Simulation summary

SevenNet-l3i5+D3(BJ) (machine-learned potential) gives AsSbSTe2 [C2/m, #12] a formation energy per atom of -0.14 eV atom⁻¹.
DFT (r2SCAN) predicts that Al substituting for Ge (site 6 of 6) in Sn2Ge3 [Cm] (1 in 18) (remark: doubtful: it includes the strain energy of another functional's geometry) has a substitutional energy of 0.21 eV.
DFT (r2SCAN) gives InAl5 [P2/m, #10] a theoretical energy band gap of 0.00 eV.
HSE06+D3(BJ) predicts that a neutral N vacancy in a sheet of AlN (32-atom cell) has a theoretical gap between the highest occupied and lowest unoccupied levels of 0.603 eV, a net spin magnetization integrated over the cell of 1 μB and a maximum atom-resolved spin moment of 0.027 μB.
DFT (LDA) gives TiSnS4 [P2/m, #10] a mean atomic volume of 19.5 Å^3/atom.
rVV10 gives a sheet of InGaS2 [P63mc] (4 layers) (remark: doubtful) an ionization potential (IP) of 6.33 eV.
Measurements on MnPtSb (F-43m) find a = 6.195 Å (diffraction). DFT-PBE predicts that MnPtSb [F-43m] has a unit-cell edge length a of 6.230 angstrom.
DFT (LDA) gives Al2PSb (11-20) [P3m1, #156] (slab thickness = 14.3 Å) an ionization potential (IP) of 4.92 eV.
rev-vdW-DF2 predicts that a neutral V(Mo) center in alpha-MoTe2 (Te-rich case, periodic cell with 24 atoms) has a defect formation energy of 2.27 eV.
HSE06@PBE predicts that monoclinic HfO2 (001) [P2_1/c, #14] (slab thickness = 5.2 Å) has an ionization potential (IP) of 8.37 eV.
WC+SOC predicts that the (001) surface of In [I4/mmm] (13.6 Å film) has a D(E) averaged from about 0.2 eV below to about 0.2 eV above E_F of 0.445 states/eV per atom.
DFT-PBE gives HfZr3Au6In6 [I-42m, #121] a D(E) averaged from about 0.4 eV below to about 0.4 eV above E_F of 0.648 states/eV per atom and a ΔE_mix vs. P-4m2 Zr2Au3In3 and P-4m2 Hf2Au3In3 of 5.726 meV atom⁻¹.